[MACE-MPA-0 (machine-learned potential)] Y2PTe2Se (space group #164): V/N = 25.8 Å3/atom
[HSEsol] Na3PS2Se2 (space group #42): computed electronic band gap = 2.44 eV
[r2SCAN] Li2O (space group Fm-3m), at 12 GPa: V/N = 7.2 Å3/atom; vs experiment: Li2O (Fm-3m) at ambient pressure: volume = 8.18 Å³/atom (diffraction)
[PBE] Si5CGe4 (space group #119), +2% biaxial strain in the (001) plane: lattice parameter a = 3.852 angstrom, unit cell dimension c = 26.52 angstrom, mass per unit volume = 3.740 g/cc, average nearest-neighbour interatomic distance = 2.319 angstrom, shortest Ge nearest-neighbour distance = 2.388 angstrom, longest Ge–neighbour distance in the first coordination sphere = 2.396 angstrom